Calculated properties

orthorhombic Bi2SiO5(310) (#36)
functional: r²SCAN+rVV10
surface energy σ: 0.88 J/m^2

Cu2ZnGeTe4 (#121), temperature: 300
functional: Boltzmann equation in PET-MAD, on a structure that the potential relaxed and DFT didn't
average κ_L at 300 K (MLIP, BTE): 11.07 W/(m K)
MLIP-BTE lattice thermal conductivity κ_L in the best-conducting direction at 300 K: 11.26 W/(m K)
lowest directional lattice thermal conductivity at 300 K from the Boltzmann transport equation with a machine-learning interatomic potential: 10.69 W/(m K)
κ_L,max/κ_L,min at 300 K (MLIP, BTE): 1.05
directionally averaged lattice thermal conductivity κ_L of the isotopically pure crystal at 300 K from the phonon BTE with an ML potential: 11.38 W/(m K)
phonon ⟨Γ/ω⟩ at 300 K (MLIP, BTE): 1.21 %
experiment: thermal conductivity 3.8 W/(m K) (295 K, less the electrons' part, room-temperature lattice conductivity)

Sr2GeO4 (#14)
functional: HSE06
computed minimum direct band gap: 5.61 eV

V2WMo (#216)
functional: r2SCAN
V/N: 14.5 Å^3/atom

LaYO2(O2) (#8)
functional: r²SCAN, from the elastic constants
longitudinal elastic wave velocity of the polycrystalline aggregate: 6.17 km/s
polycrystalline shear wave velocity v_s: 3.17 km/s
Debye temperature (T_D) derived from the elastic tensor: 434 K

Y2NS (R-3m), temperature: 300
functional: Boltzmann equation in PET-MAD, on a structure that the potential relaxed and DFT didn't
remark: without scattering by electrons; metallic, and in good metals electrons carry most of the heat; the lattice part leaves out scattering by electrons, so may be too high
lattice thermal conductivity along the b axis at 300 K from the Boltzmann transport equation with a machine-learning potential: 13.85 W/(m K)
lattice contribution to the c-axis thermal conductivity at 300 K from Boltzmann transport theory with a machine learning potential (MLP): 12.09 W/(m K)

HgWN2 (#194)
functional: HSE06
computed band gap: 0.00 eV

BeZnSn2As4(100) (#82)
functional: r2SCAN
surface energy σ: 0.82 J/m^2

CoMnV4O12 (C2)
functional: r²SCAN+U, with HSE06's ε∞
ε_s: 8.8

ZnMoO2 (#12)
functional: HSE06
V/N: 11.5 Å^3/atom

HgZn2Se3 (#9)
functional: r²SCAN+rVV10
formation energy: -0.62 eV/atom

Sc5Ag3 (P4/mmm)
functional: r2SCAN
G: 35 GPa
Young's modulus E: 91 GPa

tuite (Ca3(PO4)2)
functional: DD-RSH-CAM
computed band gap: 9.55 eV

RbGdZnO3 (#63)
functional: r2SCAN
remark: without LO-TO splitting
maximum zone-center phonon frequency (no LO-TO splitting): 554 cm^-1

NaSc2S3 (#12), spin-orbit: if heavy
functional: anisotropic Eliashberg theory in r²SCAN
superconducting transition temperature from anisotropic Eliashberg theory in r2SCAN, including any correction for spin-orbit coupling: 0.1 K

MgGe2O5 (#63)
functional: r2SCAN
lattice thermal conductivity along the most conductive direction at 300 K (BTE, r2SCAN): 7.02 W/(m K)

LiPt8P2 (#12)
functional: r2SCAN
formation energy: -0.42 eV/atom

MnCoAs (#62)
functional: r2SCAN
ρ: 7.87 g/cm^3
energy relative to the most stable decomposition products: 37 meV atom⁻¹
cohesive energy (E_coh): 3.90 eV/atom
total DOS at the Fermi energy: 0.25 per eV per atom

perovskite SrHfS3 (#62)
functional: r²SCAN, without spin-orbit coupling, over all directions
average electron effective mass: 0.46 m0

LaCu6Ag6 (#71)
functional: PBEsol
V/N: 15.5 Å^3/atom

Ag2Ga2Se3S (#5)
functional: HSE06
net spin moment: 0.00 Bohr magnetons per atom

valentinite (Sb2O3)
functional: r²SCANh
computed minimum direct band gap: 3.26 eV
computed band gap including spin-orbit coupling: 3.25 eV
ρ: 5.67 g/cm^3
energy relative to the most stable decomposition products: 8 meV atom⁻¹
experiment: band gap 3.32 eV (powder, UV-Vis diffuse reflectance), optical gap 3.3 eV (orthorhombic), density 5.8 g/cm³ (valentinite)

NaInSi2O6 clinopyroxene
functional: Boltzmann equation in r²SCAN
proportion of κ_L due to wave-like phonon tunnelling at 300 K (Boltzmann equation, r2SCAN): 10.79 %
κ_L,max/κ_L,min at 300 K (r2SCAN, BTE): 1.97
r2SCAN phonon thermal conductivity κ_ph in the direction of poorest heat conduction at 300 K: 3.29 W/(m K)
r2SCAN Boltzmann-equation mean phonon linewidth relative to frequency at 300 K: 2.47 %
r2SCAN BTE lattice thermal conductivity at 300 K, averaged over x, y and z: 4.50 W/(m K)

AuSb (P63/mmc), spin-orbit: if heavy
functional: the Boltzmann equation for a metal (on r²SCAN's electron-phonon coupling, with PBEsol's spin-orbit correction)
resistivity due to phonon scattering at 300 K, calculated with the r2SCAN functional and any correction for spin-orbit interaction: 20.20 micro-ohm cm
phonon-limited resistivity at 300 K along the most conductive direction (r2SCAN, with any spin-orbit correction): 20.07 micro-ohm cm
r2SCAN electrical resistivity anisotropy ratio (max/min, including any SOC correction): 1.02
conduction-electron mean free path at 300 K calculated with r2SCAN plus any correction for spin-orbit interaction: 5.6 nm
Drude transport lifetime τ_tr at T = 300 K: 4.59 fs
r2SCAN square-wire resistivity ρ (w = 8 nm, T = 300 K, any SOC correction included): 33.9 micro-ohm cm